Calculated properties

formula & space group & system & observed & method & remark & volume [Å³/atom] \\
\hline
Al₄TeSeS₂ & R3m, rhombohedral & at 1 gigapascals & - & r2SCAN+rVV10+SOC & - & 24.1 \\
TaCu₂ & Immm, orthorhombic & - & - & r²SCAN & - & 13.7 \\
SrLaCu₂P₂ & P3̄m1, trigonal & - & - & PET-OMAD-S (machine-learned potential) & - & 19.7 \\
RhClIBr & C2, monoclinic & - & - & rVV10 & - & 27.9 \\
ordered Al₀.₇₅In₀.₂₅Sb & P4̄3m, cubic & - & - & r²SCAN & - & 30.8 \\
MoNiAl & Imma, orthorhombic & - & - & r2SCAN+rVV10 & - & 12.9 \\
NbPt2 & Immm & +0.8% biaxial strain in the (001) plane & unstrained NbPt2 (Immm): volume 15.60 Å³/atom (diffraction) & rVV10 & - & 16.8 \\
ZrPt₂S₂Te₄ & P3m1, trigonal & at 1.5 gigapascals & - & rVV10 & - & 24.3 \\
NbRuRhAl & I4̄m2, tetragonal & - & - & SevenNet-l3i5 (machine-learned potential) & - & 15.1 \\
CaCu₂GaSi & I4mm, tetragonal & - & - & rMS-RPBEl & - & 17.2 \\
LaBiAl2O6 & Imm2 & - & - & r²SCAN & - & 11.0 \\
Al₂B₃N₄P & Imm2, orthorhombic & - & - & PBEsol & - & 8.7 \\
Sr₂Mg₃O₅ & Immm, orthorhombic & - & - & SevenNet-l3i5+D3(BJ) (machine-learned potential) & - & 13.0 \\
Tl₂SnPbTe₃ & Cm, monoclinic & - & - & LC-ωPBE+SOC & doubtful: it relaxed to a cell whose proportions differ from the given one's by over 8% & 35.5 \\
Cs₂Ba₂AsSb & P4mm, tetragonal & at 0.5 gigapascals & - & r2SCAN+D4 & - & 47.3 \\
MgZn₅S₄Se₂ & P3m1, trigonal & (0001) biaxial strain, ε = -1% & - & PBEsol & - & 20.5 \\
MgY₂Ag & Fm3̄m, cubic & - & - & r²SCAN & - & 25.6 \\
Ag₂InAlSe₄ & I4̄, tetragonal & - & - & PET-MAD-S 1.6 (machine-learned potential) & - & 26.3 \\
MgLaAgAu & R3m, rhombohedral & - & - & PET-MAD-S 1.6 (machine-learned potential) & - & 23.5 \\
CaGe₂Te₃ & Immm, orthorhombic & - & - & r²SCAN & - & 28.9 \\
W₃VSi₂C₆ & P3m1, trigonal & - & - & WC & - & 11.7 \\
Ba₂MgAlBO₆ & R3m, rhombohedral & - & - & SevenNet-l3i5+D3(BJ) (machine-learned potential) & - & 13.5 \\
ordered Al₀.₅Ga₀.₅P & P4̄m2, tetragonal & 2/2 superlattice & - & PET-OMat-S+D3(BJ) (machine-learned potential) & - & 20.2 \\
CdSiN₂ & I4̄2d, tetragonal & at 5 gigapascals & - & PET-OMat-S (machine-learned potential) & - & 11.8 \\